First-principles data

crystal & symmetry & system & functional & remark & net magnetization [Bohr magnetons per atom] & measured \\
\hline
Co$_{2}$Ni$_{3}$Pt$_{3}$Al$_{4}$ & Pm & - & v2-sregTM & - & 0.3 & - \\
CaScMn$_{2}$Ge$_{2}$ & P-3m1 & - & optB86b-vdW+SOC & - & 1.1 & - \\
FeNi3Cu4 & I4/mmm & at 15 GPa & HSE & - & 0.6 & - \\
EuIrPb & P4/nmm & at 4 GPa & r²SCAN & - & 2.4 & - \\
EuZnIn & Imm2 & +0.8% biaxial strain in the (001) plane & r²SCAN & - & 2.4 & unstrained EuZnIn (alloy, Imma): saturation moment per atom 2.333 μB (in a saturating field, 5 K, magnetisation) \\
Ca$_{2}$CoNi$_{3}$ & C2/m & +1.2% uniaxial strain along [010] & r²SCAN & - & 0.0 & - \\
Mg$_{2}$Co$_{2}$Ge & P4/mbm & - & GGA-PBEsol & doubtful & 0.0 & - \\
tetragonal rutile VO$_{2}$ & - & -1.5% uniaxial strain along [110] & LDA & - & 0.3 & - \\
TaMn$_{2}$Ga & P4/mmm & - & GGA-PBEsol & - & 0.5 & - \\
Mn$_{3}$FeZn$_{2}$Al$_{2}$ & Fmmm & - & optPBE-vdW & - & 1.2 & - \\
MnC2N2S2 & C2/m & spins parallel & LDA+U & - & 0.7 & - \\
CaMn$_{2}$P$_{2}$ & P-3m1 & - & r²SCAN & - & 1.2 & - \\